r2SCAN meta-GGA predicts that LiSi2N3 (Cmc21) has a formation energy per atom of -1.32 eV atom⁻¹. r2SCAN meta-GGA predicts that CuPt-ordered GaAs0.5P0.5 (R3m, #160) has a bulk modulus B0 of 80 GPa. diffusion Monte Carlo on cohesion (with LDA's fixed nodes) gives CaMg2P2 (P-3m1, #164) a DMC cohesive energy of 3.46 eV atom⁻¹. r²SCAN+U predicts that Na2CrF4 (P21/c, #14) (remark: the magnetic order is undecided) has a total magnetic moment per atom of 0.57 μ_B/atom. HSE06 hybrid DFT predicts that TaWO5 (P-1, #2) has a calculated minimum vertical gap between the valence and conduction bands of 1.36 eV. HSE06 hybrid DFT gives Ba4GaSbO8 (Cmmm, #65) a calculated minimum vertical gap between the valence and conduction bands of 4.31 eV and a calculated band gap including spin-orbit coupling of 4.31 eV. G₀W₀@HSE06 gives Zn2Al2S5 (P21, #4) a lowest direct QP gap from one-shot GW starting from HSE06 of 5.06 eV and a minimum direct gap minus fundamental gap (G0W0 on HSE06) of 0.00 eV. r2SCAN meta-GGA gives NaCl-type strontium monoselenide a shear modulus of 30 GPa and a Young's modulus of 74 GPa. r2SCAN meta-GGA gives the (111) facet of ZrAuIn (F-43m, #216) (remark: may be polar) a specific surface energy of 1.47 J m-2. r2SCAN meta-GGA predicts that SrCa2Sb2 (P-3m1, #164) has a formation energy per atom of -1.26 eV atom⁻¹. r2SCAN meta-GGA predicts that the (110) surface of Mn3Fe5 (Cmmm) has a specific surface energy of 1.91 J m-2. r2SCAN meta-GGA predicts that YCo2Ge2 (I4/mmm, #139) (NM calculation) has a volume of 15.5 Å3/atom. r2SCAN meta-GGA gives the (10-11) facet of TiCrAs (P-62m, #189) a work function Φ of 3.56 eV. r2SCAN meta-GGA predicts that Ge2Te3 (P-31m, #162) has a crystallographic density Dx of 5.69 g cm⁻³, a decomposition energy (negative if stable) of 25 meV atom⁻¹, an atomisation energy per atom of 2.95 eV atom⁻¹ and a DOS at EF of 0.42 per eV per atom. HSE06 hybrid DFT gives SrAlSi5O2N7 (P1, #1) a calculated energy gap of 4.80 eV. the RPA on formation and cohesion (on r²SCAN's orbitals) gives Cu3In (P63/mmc, #194) (remark: from fcc In) a formation energy in the random phase approximation of -0.047 eV atom⁻¹. r2SCAN meta-GGA gives ScRhSe (F-43m, #216) a ΔE (ZrBeSi-type phase − this phase) of 152 meV atom⁻¹. r2SCAN meta-GGA predicts that Ba2ZnMoO6 (Fm-3m, #225) has a formation energy per atom of -2.60 eV atom⁻¹. diffusion Monte Carlo on cohesion (with LDA's fixed nodes) gives rhombohedral yttrium oxide fluoride a DMC cohesive energy of 6.906 eV atom⁻¹. r2SCAN meta-GGA predicts that Cu4ZrSe4 (P2/m, #10) has a mass fraction released as Se in the first step of 11.9 %. r2SCAN meta-GGA predicts that Ca2NiGe2 (C2/m, #12) has a formation energy per atom of -0.64 eV atom⁻¹. optB86b-vdW predicts that GeSb3Se6 (R3, #146) has a total magnetic moment per atom of 0.00 μ_B/atom. r2SCAN meta-GGA gives Ga2TeSe2 (I41md, #109) a volume of 29.2 Å3/atom. Measurements on it find a volume of 28.26 Å³/atom (diffraction). r2SCAN meta-GGA predicts that Pd6CuTe (C2/m, #12) has a shear modulus of 38 GPa and a Young's modulus of 105 GPa. r2SCAN meta-GGA gives the (0001) facet of MnCuGa (P63/mmc, #194) a work function Φ of 3.74 eV. r²SCAN+rVV10 gives the (20-1) surface of Ga2AlPSe3 (Cm) a specific surface energy of 0.72 J m-2. diffusion Monte Carlo on cohesion (with LDA's fixed nodes, against r²SCAN) gives 1T-ZrS2 (P-3m1) a DMC correction to the cohesive energy of 0.09 eV atom⁻¹. r2SCAN meta-GGA gives the (21-32) facet of Zr5Al3N (P63/mcm, #193) a specific surface energy of 1.92 J m-2. r2SCAN meta-GGA predicts that the (10-11) facet of Ti5Ga4 (P63/mcm, #193) has a specific surface energy of 1.78 J m-2. r2SCAN meta-GGA gives AuGa (Pm-3m, #221) a total magnetic moment per atom of 0.00 μ_B/atom. r²SCAN+rVV10 gives ZnBe2Te3 (Cc, #9) a crystallographic density Dx of 5.34 g cm⁻³, a decomposition energy (negative if stable) of 9 meV atom⁻¹ and an atomisation energy per atom of 3.30 eV atom⁻¹. r2SCAN meta-GGA predicts that Nb3Al3C (Fd-3m) has a bulk modulus B0 of 188 GPa.